Task: estimate the HSEsol result for NaHNb2O6 [No. 146].
Answer: calculated smallest direct gap 4.298 eV

Task: estimate the GLLB-SC result for a 2D sheet of PbO (uniaxial ΔL/L0 = -2.4% along the in-plane direction orthogonal to a shortest lattice vector).
Answer: electron effective mass 0.42 electron masses

Task: estimate the DFT-PBEsol result for Zn2Sn3O8 [No. 12] (under 3 GPa pressure).
Answer: electron effective mass 0.23 electron masses

Q: What does DFT (LDA) give for NiCdO4 [Amm2]?
A: The volume is 10.1 Å³ per atom.

Task: estimate the DFT-PBEsol result for In5C3N [No. 186].
Answer: formation energy 0.78 eV per atom

Task: estimate the r2SCAN+rVV10 result for a 2D sheet of CaPb3I8 (under an in-plane biaxial strain of +1.5%).
Answer: energy relative to the unstrained cell 1.825 meV/atom and mean in-plane stress, positive in tension 0.317 N/m

Task: estimate the PET-MAD-S 1.6+D3(BJ) (machine-learned potential) result for InBNP [No. 156].
Answer: formation energy -0.28 eV per atom

As measured, In0.5Al0.5P (alloy, F-43m) has a refractive index of 2.9251 (film, at 1735.21 nm, spectroscopic ellipsometry at 1.735 µm).
Q: What does DFT-PBEsol give for ordered In0.5Al0.5P [No. 156] ((11-20) biaxial strain, ε = +2%) (remark: doubtful)?
A: The mean electronic relative permittivity is 9.557 and the long-wavelength refractive index (mean over directions) is 3.091.